DFT results

Compound; Space group; Case; measured; Method; Remark; Calculated electronic band gap [eV]
NbWS2Te2; -; isolated sheet, biaxial strain ε_∥ = -0.5%; -; r²SCAN; -; 0.0
Pb2MgIrO6; Fm-3m; -; -; WC; -; 0.0
orthorhombic NiGe; Pnma; +2% (010) biaxial strain; -; GGA-PBE; -; 0.0
Sc2InAlO6; P-6m2; -; -; HSE; -; 4.1
Pb2ZrTiO6; I4mm; -1% (001) biaxial strain; -; GGA-PBEsol; -; 2.1
Cu3AgCl4; P-43m; -; -; HSE; -; 2.2
CoRhAl2; P4/mmm; under 12 GPa; -; DFT-LDA; -; 0.0
Pt4Mn3Al; Im-3m; in the unit cell of Ni4Mn3Al; -; GGA-PBE; -; 0.0
NbPtSe2Te2; P2/m; under 0.5 GPa; -; DFT-LDA; -; 0.0
Sr2TiSnO6; I4/m; uniaxial strain ∥ [001]: +3%, transverse dimensions constant; -; GGA-PBE; -; 2.6
Cu2WS2Se2; P2; -; -; B3LYP; -; 2.2
Co2PtSi6; Immm; -; -; GGA-PBEsol; -; 0.0
Sn3N4; I-43d; -; Sn3N4 (γ, spinel, Fd-3m): band gap 1.6 eV (direct, approximate); HSE06@PBE; -; 1.0
InAlPSb; Pmm2; -; -; HSE06@PBE; -; 0.9
ordered In0.5Ga0.5Sb; P3m1; -; In0.5Ga0.5Sb (alloy, F-43m): band gap 0.34 eV; HSE; -; 0.0
BaPb2Sn3O9; P4/mmm; -; -; DFT-LDA; -; 1.5
InPS4; I-4; -; band gap 3.44 eV; PBE0@PBE; -; 4.2
ordered CdSe0.5Te0.5; R3m; +1% (0001) biaxial strain; -; PBE0@PBE; -; 1.6
ordered Cd0.2Hg0.8S; R3m; -1.6% (0001) biaxial strain; -; GGA-PBEsol; -; 0.0
InAlPAs; P3m1; -1% biaxial strain in the (0001) plane; -; PBE0@PBE; -; 2.7
PbSnS2; R-3m; -; PbSnS2 (Pnma): optical gap 1.05 eV; HSE06@PBE; doubtful: the step to a band edge, which was taken from another method's bands, may not hold here; 0.0
Sc5InN6; Cmmm; -; -; GGA-PBE; -; 0.4
GaAl3P2Sb2; P-4m2; +1% (001) biaxial strain; -; PBE0; -; 2.2
Zr3SnO8; I-42m; -; -; GW (G0W0 from PBE); -; 5.0